First-principles data

Formula, Symmetry, System, Functional, Remark, Result, experiment
rhombohedral lanthanum ferrite, R-3c, uniaxially strained by -3% along [0001], DFT (PBEsol), doubtful, "energy relative to the unstrained cell 6.953 meV/atom; uniaxial stress, positive in tension -6.667 GPa", -
GaAlRh3Fe, I4/mmm, -, PET-OMat-S (machine-learned potential), -, shear modulus (Hill average) 79.72 GPa; Young's modulus (Hill average) 209.0 GPa; highest zone-centre vibration of the computed cell 313.1 cm⁻¹; energy of mixing from FeRh3Al2 and FeRh3Ga2 in the P4/mmm structure 1.101 meV/atom; Poisson's ratio (Hill average) 0.311; longitudinal speed of sound in a polycrystal 5.577 km/s, -
chalcopyrite ZnGeAs2, I-42d, +3.6% biaxial strain in the (110) plane, DFT (r2SCAN), doubtful: the gap is so narrow that the bands may be crossed or inverted, theoretical band gap 0.09 eV, unstrained ZnGeAs2 (I-42d): band gap 1.15 eV
Be5STe4, Imm2, -, PET-OMAD-S (machine-learned potential), -, lowest optical phonon at the zone centre (negative if imaginary) 67.42 cm⁻¹, -
half-Heusler LiAlSn, F-43m, -, DFT-LDA, -, formation energy -0.23 eV per atom, -
PbSnO3, R3, -, DFT (r2SCAN), -, formation energy -1.35 eV per atom, -
CuBiO2, P63/mmc, same cell size and shape as YCuO2, PET-OMat-S+D3(BJ) (machine-learned potential), without LO-TO splitting, highest zone-center phonon frequency 799 cm⁻¹, -
Ga2NbTi, P4/mmm, -, r2SCAN+D3(BJ), -, density of states within about 0.2 eV of the Fermi level 0.439 states/eV per atom; mean Fermi velocity 5.529 10⁵ m/s, -